Calculated properties

1. monoclinic Ba2SbO4 (space group C2/m, no. 12): r2SCAN formation energy from the elements -2.39 eV atom⁻¹
2. orthorhombic LiAlH4 (space group Cmmm, no. 65): r2SCAN formation energy from the elements -0.22 eV atom⁻¹; vs experiment: LiAlH4 (P21/c): formation enthalpy -120 kJ/mol, or -0.2 eV/atom (298 K, thermochemical tables)
3. monoclinic LiSH (space group Cc, no. 9): r2SCAN formation energy from the elements -0.87 eV atom⁻¹; vs experiment: LiSH (phase not stated): formation enthalpy -254.4 kJ/mol, or -0.8789 eV/atom
4. orthorhombic Sr2Pb (space group Pnma, no. 62): r2SCAN+rVV10 formation energy from the elements -0.72 eV atom⁻¹